Calculated properties

- OZn (space group No. 136), -0.75% axial strain in the [100] direction: HSE06@PBE calculated band gap 2.6 eV; vs lab value: unstrained OZn (phase not stated): band gap 3.37 eV (bulk literature value)
- hcp Ag (space group No. 194): GFN1-xTB (tight binding) atomic volume 19 Å3/atom; vs lab value: volume 17.81 Å³/atom (diffraction)
- HfMoTi2O8 (space group Cmmm): BLYP magnetization M 0.2 μ_B/atom
- Pt3Ru7 (space group No. 38): GGA-PBEsol near-Fermi-level density of states (DOS, window half-width ≈ 0.2 eV) 1.019 states/eV per atom
- Cl2Cu2P2Sn (space group No. 42), -1.2% axial strain in the [001] direction: PBE+D3(BJ) near-Fermi-level density of states (DOS, window half-width ≈ 0.2 eV) 0.333 states/eV per atom, strain energy 0.284 meV/atom, axial stress under uniaxial loading (tensile positive) -0.185 GPa
- B1 AsTb, -1.5% equibiaxial strain in (001): GGA-PBEsol crystallographic density D_x 8.367 g/cm^3, average nearest-neighbour interatomic distance 2.836 Å, distance from terbium to the closest atom in its first coordination shell 2.836 Å, longest Tb–neighbour distance in the first coordination sphere 2.885 Å, strain perpendicular to the (001) plane 0.181 %
- PtTe4V (space group No. 10), -0.75% axial strain in the [001] direction: DFT-LDA calculated band gap 0.0 eV
- Al2B4N5Sb (space group No. 8): r2SCAN+rVV10 (remark: doubtful: the cells may differ in a second way, such as a distortion that only some of them made, so their differences needn't come from the stated change) near-Fermi-level density of states (DOS, window half-width ≈ 0.4 eV) 0.080 states/eV per atom
- HgZnS2 (space group P63mc), +2.4% uniaxial strain along [11-20], other dimensions held: r2SCAN meta-GGA lowest optical phonon frequency at Γ (imaginary shown as negative) 24.36 cm^-1
- Al2InN3 (space group No. 36), -1.5% equibiaxial strain in (001): MACE-MPA-0 (machine-learned potential) strain energy 6.973 meV/atom, average in-plane stress (tensile positive) -6.274 GPa
- GeSb2S2Te2 (space group Cm): DFT-LDA lowest optical phonon frequency at Γ (imaginary shown as negative) -105.8 cm^-1
- GaAlP2 (space group P3m1): GGA-PBEsol (remark: without LO-TO splitting) maximum zone-center phonon frequency (no LO-TO splitting) 436 cm^-1
- C2GeSi2Sn (space group No. 156): SevenNet-0 (machine-learned potential) atomic volume 16 Å3/atom
- Mg4N4V (space group No. 215), treated as non-magnetic: GGA-PBE (remark: doubtful: it includes the strain energy of another functional's geometry) energy difference E − E_FM (reference initialized as FM) 169.1 meV per V atom
- Al2CMgSi (space group No. 156), under an applied pressure of 3 GPa: GGA-PBE atomic volume 15 Å3/atom
- CuMnSb (space group No. 119), uniaxial strain ∥ [100]: -4.5%, transverse dimensions constant: revTPSS near-Fermi-level density of states (DOS, window half-width ≈ 0.4 eV) 0.371 states/eV per atom, maximum local spin moment 3.806 Bohr magnetons; vs lab value: unstrained CuMnSb (cubic half-Heusler, F-43m): ordered moment 3.9 μB (for Mn)